Simulation summary

| compound | space group | case | functional | result | experiment |
|---|---|---|---|---|---|
| ordered Mg0.5Cd0.5CuO2 | Pm | - | GGA-PBEsol | E_f -1.10 eV/atom | - |
| Laves phase Bi2Rb | - | - | SevenNet-l3i5 (machine-learned potential) | E_f -0.30 eV/atom | - |
| Rh2O3(II)-type diindium trioxide | - | [001] axis strained uniaxially by -3.6% | CHGNet 0.3.0+D3(BJ) (machine-learned potential) | mean atomic volume 12.4 Å3/atom | unstrained In2O3 (R-3c): volume = 12.61 Å³/atom (diffraction) |
| Cd3Pb | R-3m | - | MACE-MPA-0 (machine-learned potential) | E_f 0.04 eV/atom | - |
| ScNbSe4 (scandium niobium selenide) | P-6m2 | -2.4% (0001) biaxial strain | PBE+D3(BJ) | mean atomic volume 21.5 Å3/atom | - |
| HfNbN2 (hafnium niobium nitride) | R-3m | - | PW91 | E_f -1.62 eV/atom | - |
| Pb3HgMgTe5 (lead mercury magnesium telluride) | R3m | [0001] axis strained uniaxially by +0.8% | PET-OMat-S (machine-learned potential) | energy relative to the unstrained structure 0.210 meV/atom; stress along the uniaxial loading direction (positive for tension) 0.268 GPa | - |
| titanium(III) nitride | - | -1% (001) biaxial strain | SCAN | mean density of states in a window of roughly ±0.2 eV centred on EF 0.404 states/eV per atom; average electron speed at the Fermi level 7.356 10⁵ m/s | - |